Computed values

Mo2WMn6Pt3 in C2/m, #12 | PBEsol | crystal density 13.86 g cm⁻³ | mean NN distance 2.605 angstrom | a 8.945 angstrom | b-axis length 5.367 angstrom | length of lattice vector c 6.451 angstrom | lattice angle β of the conventional cell 93.17 deg
HfAgNiCu in Pmmm, #47 | PBEsol | heat of formation -0.03 eV atom⁻¹
Na2AsPS4 in P1, #1, -1% strain applied along the [001] axis | r2SCAN0 | calculated smallest valence-to-conduction band gap at the same k-point 3.169 eV
In4SSe3Te2 in R3m, #160 | r2SCAN+D3(BJ) | crystal density 6.113 g cm⁻³ | mean NN distance 2.749 angstrom | a 4.014 angstrom | length of lattice vector c 57.44 angstrom | mean distance between the In site and its first-shell neighbors 2.819 angstrom
Sc2AlN3 in I4/mmm, +2.25% uniaxial strain along [001], other dimensions held | SCAN | energy relative to the unstrained structure 5.873 meV/atom | uniaxial stress (tension positive) 7.940 GPa
BeZnS2 in Pmc21, #26 | PBEsol | bulk modulus B 87 GPa
CuCrO2 in Cmcm, +3% uniaxial strain along [100], other dimensions held | HSE06 | largest local spin magnetic moment μ_spin 2.860 Bohr magnetons [experiment: CuCrO2 (R-3m): ordered moment = 2.8 μB (for Cr, give or take 0.2, the largest moment of an elliptical helix, at 5 K, by neutron diffraction, on a single crystal)]
Sc2WC2 in C2/c | N12 | volume 13.4 Å³/atom